Within HSE06 hybrid DFT, Pb4S4SeSn (R-3m) (-1% (0001) biaxial strain) is found to have a computed smallest direct gap of 0.520 eV, an energy relative to the unstrained cell of 1.435 meV/atom and a mean in-plane stress, positive in tension of -0.867 GPa. CuLaSeTe (R-3m) was studied in r2SCANh, where its computed smallest direct gap equals 1.545 eV. IPRb4 (R-3m) was studied in HSE06 hybrid DFT, where its computed smallest direct gap equals 0.588 eV, its shear modulus (Hill average) equals 4.57 GPa, its Young's modulus (Hill average) equals 11.63 GPa, its elastic constant C11 equals 16.58 GPa, its elastic constant C12 equals 7.21 GPa and its elastic constant C13 equals 4.94 GPa. Within HSE06 hybrid DFT, Ag2S3Si (P2_1/c) is found to have a computed smallest direct gap of 2.792 eV. Within HSEsol, 4H-tin(IV) sulfide (P6_3mc) (-3.6% [11-20] uniaxial strain, lateral dimensions fixed) is found to have a computed smallest direct gap of 2.272 eV. In experiments on unstrained SnS2 (CdI2 type (C6), P-3m1), the smallest direct gap is 2.88 eV (direct transition, optical absorption). Within HSE06 hybrid DFT, Cd2Zn3O5 (I-4m2) is found to have a computed smallest direct gap of 1.594 eV. As measured, Cd0.4Zn0.6O (alloy, wurtzite, P63mc) has an optical gap of 2.95 eV (direct, electrodeposited polycrystalline film, optical transmission). BiCa2Rb2Sb (P4mm) (uniaxially strained by +1.5% along [100]) was studied in HISS+SOC, where its computed smallest direct gap equals 1.579 eV. CsH2KS2 (Pm) (+1% (100) biaxial strain) was studied in evGW@r2SCAN, where its computed smallest direct gap equals 6.367 eV. Pb6SnTe7 (R-3m) was studied in DFT-LDA, where its computed smallest direct gap equals 0.558 eV. MgGeN2 (magnesium germanium nitride) (R-3m) (-1.5% (10-10) biaxial strain) was studied in N12, where its computed smallest direct gap equals 3.254 eV. In the lab, MgGeN2 (Pna21) shows a band gap of 4.28 eV (film, optical transmittance). As4Ga5In2P3 (R3m) was studied in HSE06 hybrid DFT, where its computed smallest direct gap equals 1.379 eV. Within r2SCAN meta-GGA, BrHIn (Immm) (remark: doubtful: it relaxed to a cell whose proportions differ from the given one's by over 8%) is found to have a computed smallest direct gap of 2.509 eV. Al3AsIn4Sb6 (R3m) was studied in HSE12, where its computed smallest direct gap equals 0.397 eV and its hole mass (harmonic mean over directions) equals 0.154 m_e. Hg3Se2Te2Zn (Pmm2) was studied in HSEsol, where its computed smallest direct gap equals 0.179 eV. Br6PRb (C2/m) (+1.5% (001) biaxial strain) was studied in r2SCAN+D3(BJ), where its computed smallest direct gap equals 0.962 eV. Within M08-HX, otavite (CdCO3) (R-3c) (at 1.5 GPa) is found to have a computed smallest direct gap of 8.882 eV. BaBiO6Ta (P312) was studied in HSE06 hybrid DFT, where its computed smallest direct gap equals 3.103 eV, its shear modulus (Hill average) equals 34.64 GPa, its Young's modulus (Hill average) equals 91.38 GPa, its elastic constant C11 equals 189.7 GPa, its elastic constant C12 equals 102.8 GPa and its elastic constant C13 equals 44.36 GPa. Within DD-r2SCANH, Li2ThSnSe4 (P2/m) (-3% biaxial strain in the (001) plane, other dimensions held) is found to have a computed smallest direct gap of 1.387 eV. Within r2SCAN meta-GGA, LaAgMo2O8 (silver lanthanum double molybdate) (I-4) (-1.5% (001) biaxial strain) is found to have a computed smallest direct gap of 2.809 eV. Sr2PdO4 (Cmmm) was studied in CAM-B3LYP, where its computed smallest direct gap equals 5.877 eV. Ga3N2P (Cmc2_1) (same cell size and shape as Ga3AsN2) was studied in DSH, where its computed smallest direct gap equals 2.790 eV. Pb4S3Se2Sr (Immm) was studied in r2SCAN meta-GGA, where its computed smallest direct gap equals 1.236 eV. Within HSE06 hybrid DFT, Al2BGaP4 (P3m1) is found to have a computed smallest direct gap of 1.512 eV. Within DFT (PBEsol), KO2Tl (P-3m1) is found to have a computed smallest direct gap of 1.042 eV. GaIn2N5Sc2 (R-3m) was studied in revTPSS, where its computed smallest direct gap equals 1.670 eV. AlInS3 (Cc) was studied in HSE06 hybrid DFT, where its computed smallest direct gap equals 2.925 eV. Cd3Mg2Se5 (R3m) (applied [1-100]–[11-20] shear of +3.6%) was studied in r2SCANh, where its computed smallest direct gap equals 1.967 eV. Within M06-SX, rock-salt magnesium telluride (+4.5% biaxial strain in (111), no Poisson relaxation) is found to have a computed smallest direct gap of 2.457 eV. Experiment gives unstrained MgTe (F-43m) a band gap of 3.5 eV (quoted in the Experimental column of Table 1). SiSe2 (silicon(IV) selenide) (I-42d) was studied in PBEsol+D3(BJ), where its computed smallest direct gap equals 2.541 eV. GaAl2P2Sb (I-4m2) was studied in HSE06 hybrid DFT, where its computed smallest direct gap equals 1.825 eV. CdSiP2 (I-42d) (at 2 GPa) was studied in WC, where its computed smallest direct gap equals 1.228 eV. Experimentally, CdSiP2 (I-42d) at ambient pressure has a smallest direct gap of 2.71 eV (300 K, reflectance spectra). CaHN (Pnma) was studied in HSE06 hybrid DFT, where its computed smallest direct gap equals 3.466 eV.